SCAN predicts that CdHgEu2 (space group No. 139) (remark: doubtful) has a N(E) within ~0.4 eV of EF of 1.635 states/eV per atom and a spin polarization near EF of 61.94 %.

PBE predicts that the (001) facet of 2H AlCu3 martensite (slab thickness = 9.1 Å) has a mean distance to the closest neighbouring atom of 2.553 Å, a film thickness t from the outermost nuclear positions of 7.354 Å and a shortest nearest-neighbor distance of 2.539 Å.

revPBE gives a P_C center in LiC (space group No. 71) (1 out of 16) a net spin magnetization integrated over the cell of 1 μB and a maximum local spin moment of 0.340 μB.

PBEsol gives a neutral V_Ti center (site 1 of 2) in Ti3CN2 (space group No. 12) (30-site supercell) a mean outward relaxation of the nearest neighbours around the defect of 0.071 Å and a maximum atomic displacement in the host lattice of 0.096 Å.

PBEsol predicts that the (11-20) facet of CuPt-ordered GaInSb2 (slab thickness = 4.5 Å) has a mean distance to the closest neighbouring atom of 2.660 Å, a film thickness t from the outermost nuclear positions of 3.050 Å and a shortest nearest-neighbor distance of 2.608 Å.

revPBE gives Cu5W (space group No. 182) a N(E) within ~0.4 eV of EF of 0.639 states/eV per atom.

PBE gives a sheet of W2Mo2S5Te3 (space group Cm) (1 layer) (remark: doubtful) an E_vac − E_VBM of 4.61 eV.

LDA gives the (11-20) facet of rhombohedral lithium niobate (space group No. 161) (slab thickness = 7.6 Å) a computed minimum direct band gap of 2.689 eV. As measured, bulk LiNbO3 (R3c) has a smallest direct gap of 3.9 eV (single crystal, 298 K, direct transition).

PET-MAD-S 1.6+D3(BJ) (machine-learned potential) gives BiAgPCl (space group No. 160) a C44 of 4.41 GPa and a Poisson's ratio (Voigt–Reuss–Hill average) of 0.427.

BLYP predicts that Zn4S3O (space group No. 215) (remark: doubtful: the differences between the cells may be largely numerical noise or rounding) has a G_Hill of 35.25 GPa and an E_VRH of 91.54 GPa.

PBE+U gives a neutral C_i center in fcc copper (27-site supercell) a N(E) within ~0.4 eV of EF of 0.266 states/eV per atom.

HSE06@PBE predicts that an ultrathin sheet of tungsten disulfide (space group No. 194) (number of layers: 3) has an E_vac − E_VBM of 5.33 eV. Experimentally, WS2 (R3m) has an ionisation energy of 5.74 eV (film, 1 layer).

r2SCAN predicts that an Ir_Pt center in Ni4Pd2PtMn (space group No. 99) (1 out of 4) has a unit-cell edge length a of 3.729 Å, a lattice parameter c of 7.343 Å, a mean dopant–neighbour distance over the 12 closest atoms of 2.617 Å and a change in cell volume per atom of -0.193 %.

PBEsol predicts that the (0001) facet of C40 niobium disilicide (slab thickness = 11.0 Å) has a WF of 4.14 eV. In experiments on NbSi2 (P6222), the work function is 4.2 eV.

HSEsol gives the (11-20) surface of TiSiC2 (space group P3m1) (6.5 Å film) a computed band-gap energy of 1.65 eV.

MACE-MPA-0 (machine-learned potential) predicts that the (010) facet of tantalum pentoxide (space group No. 65) (slab thickness = 6.6 Å) has a specific surface energy of 0.70 J m⁻².

r2SCAN predicts that Y10GdLa (space group No. 8) (remark: doubtful: it includes the strain energy of another functional's geometry) has a formation enthalpy of 0.01 eV per atom.

r2SCAN predicts that zinc-blende ZnS (space group F-43m) has a unit-cell edge length a of 5.385 Å. As measured, it has a = 5.4 Å (sphalerite).

PBEsol gives the (110) surface of SiSn (space group F-43m) (12.7 Å film, hydrogen-capped) a centre-to-centre vertical distance between the film's highest and lowest atoms other than hydrogen of 10.54 Å and a shortest distance between non-H atoms of 2.577 Å.

PBE+D3(BJ) gives AlB3P2As2 (space group R3m) an electron effective mass of 0.34 mₑ.

PBE gives CoNi2Si6 (space group Immm) a formation enthalpy of -0.42 eV per atom.

rev-vdW-DF2 predicts that a sheet of GeSb2Te4 (space group R3m) (1 layer) (remark: doubtful) has an electron affinity χ of 4.93 eV.

PBE gives the (10-10) facet of NiAs-type chromium(II) selenide (slab thickness = 6.5 Å) (remark: not the ground state) a mean distance to the closest neighbouring atom of 2.618 Å, a film thickness t from the outermost nuclear positions of 5.393 Å and a shortest nearest-neighbor distance of 2.616 Å.

r2SCAN gives the (111) facet of L12 Pd3La (slab thickness = 4.8 Å) a WF of 3.17 eV.

PBEsol predicts that Al2Sc4InGaN8 (space group Cmmm) has an electron effective mass of 0.26 mₑ.

r2SCAN gives C substituting for N (next to 3 Al and 3 Y) in Y2Sc2AlN5 (space group R3m) (20% C) (remark: doubtful) a net spin magnetization integrated over the cell of 0.929 μB.

PBEsol gives the (001) facet of MgGeO2 (space group No. 62) (slab thickness = 10.1 Å) an E_vac − E_VBM of 5.46 eV.

PBE gives an ultrathin sheet of CdGeBr6 an electron effective mass of 1.55 mₑ.

MACE-MPA-0 (machine-learned potential) gives the (11-20) facet of Zn2HgMgO4 (space group No. 156) (slab thickness = 8.4 Å) a specific surface energy of 0.65 J m⁻².

GFN1-xTB (tight binding) gives InAl5P3As3 (space group No. 8) an atomic volume of 22.2 Å^3/atom.

PBE+D3 predicts that the (11-20) facet of MgGaInO4 (space group No. 160) (slab thickness = 8.3 Å) has an E_vac − E_VBM of 5.93 eV.

PBE gives a Sn_Mg center in GaLaMg (space group No. 157) (1 out of 9) a N(E) within ~0.4 eV of EF of 0.602 states/eV per atom.